AuTeI [P21/c]; HSE06@PBE; calculated E_g (direct) 1.536 eV; vs observed: optical gap = 0.9 eV (approximate value, spectral reflectance)
Li2PbO3 (lithium metaplumbate) [C2/c]; PBEsol; calculated E_g (direct) 1.232 eV
GaBP2 [R3m]; HSEsol; calculated E_g (direct) 2.023 eV
GaAl3B2As6 [Cm], -1% biaxial strain in the (001) plane; HSEsol; calculated E_g (direct) 1.013 eV
BaCaZr2O6 [Cmmm]; HSE06@PBE; calculated E_g (direct) 5.203 eV
Li2TaNbO6 [C2], -2.25% biaxial strain in the (001) plane, other dimensions held; HSE06@PBE; calculated E_g (direct) 5.594 eV
SnPtSe2S2, two-dimensional (2D) nanosheet, both in-plane lattice constants changed by +1.5%; PBEsol; calculated E_g (direct) 1.249 eV
Si3C5, two-dimensional (2D) nanosheet, both in-plane lattice constants changed by +0.8%; PBEsol; calculated E_g (direct) 1.143 eV
Sr2HfGeO6 [Fm-3m]; HSE06; calculated E_g (direct) 6.408 eV
baddeleyite-type titanium(IV) oxide [P21/c]; GW (G₀W₀@PBEsol); calculated E_g (direct) 3.760 eV; vs observed: TiO2 (anatase, I41/amd): smallest direct gap = 3.98 eV (experiment quoted from earlier work)
InGaAl4P6 [P3m1]; GLLB-SC; calculated E_g (direct) 2.483 eV
AlN (aluminium nitride) [Fm-3m]; TPSS; calculated E_g (direct) 5.624 eV; vs observed: AlN (F-43m): smallest direct gap = 5.93 eV (film, spectroscopic ellipsometry)
KSrHfBiO6 [F-43m]; r2SCAN; calculated E_g (direct) 2.101 eV
Mg2CdZnS4 [I-42m], -2.4% biaxial strain parallel to (001); HSE06@PBE; calculated E_g (direct) 3.302 eV
SnGeO4 [Pmn21]; PBE+D3; calculated E_g (direct) 0.701 eV
PbCdSeTe [R3m]; revTPSS; calculated E_g (direct) 0.933 eV
MoSSe, two-dimensional (2D) nanosheet, both in-plane lattice constants changed by -2%; PBE0@PBE; calculated E_g (direct) 2.859 eV
Y2ScInN4 [Pmmm], +2.25% shear strain between [100] and [010]; r2SCANh; calculated E_g (direct) 1.661 eV
MgZnB4C4 [P2/m]; HSE06@PBE; calculated E_g (direct) 1.801 eV
Al3PAs2 [I-4m2], +2.4% uniaxial strain along [001]; HSE06@PBE; calculated E_g (direct) 2.576 eV
CdBe3SeTe3 [Pmm2]; r2SCAN; calculated E_g (direct) 2.534 eV
Al2AsSb [P3m1], -1% biaxial strain parallel to (0001); GW (G₀W₀@PBE); calculated E_g (direct) 0.936 eV
27R-carborundum, uniaxially strained by +3.6% along [1-100], zero transverse strain; GFN1-xTB (tight binding); calculated E_g (direct) 3.054 eV; vs observed: unstrained SiC (3C, F-43m): smallest direct gap = 6.0 eV (298 K)
geikielite (magnesium titanium trioxide), pressurized to 3 GPa; PBE+rVV10L; calculated E_g (direct) 3.645 eV; vs observed: MgTiO3 (geikielite, R-3) at ambient pressure: band gap = 3.7 eV
Ga7Te10 [R32], pressurized to 4 GPa; LDA; calculated E_g (direct) 0.725 eV
Sc2In2AlGaN6 [Pm], +1% biaxial strain parallel to (010); LDA; calculated E_g (direct) 1.418 eV
SnGeSi6O16 [C2], (010) biaxial strain, ε_∥ = +2%, ε_⊥ = 0; LAK; calculated E_g (direct) 4.598 eV
Li5BiO [F-43m], pressurized to 2 GPa; HSE06@PBE; calculated E_g (direct) 0.966 eV
SnPtS4, two-dimensional (2D) nanosheet, both in-plane lattice constants changed by +2%; HSE06; calculated E_g (direct) 2.616 eV
SnSi3Ge4 [Amm2], +1.2% biaxial strain parallel to (001); HSE06; calculated E_g (direct) 0.672 eV
In2GaP3 [P3m1], +1.5% uniaxial strain along [0001], other dimensions held; HSE06@PBE; calculated E_g (direct) 1.231 eV
InGa5Al2S8 [P3m1]; LDA; calculated E_g (direct) 1.258 eV